ordered Si0.5Ge0.5 (space group P3m1), 1 GPa
functional: HSE06
calculated smallest direct gap: 1.161 eV

WTe2 (space group Pmn21), +2% uniaxial strain along [010]
functional: r²SCAN+D3(BJ)
lattice constant a: 3.485 Å
lattice constant b: 6.399 Å
lattice constant c: 14.14 Å
density: 9.247 g/cm³
mean distance to the nearest neighbour: 2.742 Å
shortest distance from W to its first shell of neighbours: 2.700 Å
experimental value: WTe2 (orthorhombic Td, Pmn21): a = 3.496, b = 6.282, c = 14.073 Å (earlier experimental lattice parameter, on the paper's own axes); unstrained WTe2 (orthorhombic, Pmn21): density = 9.44 g/cm³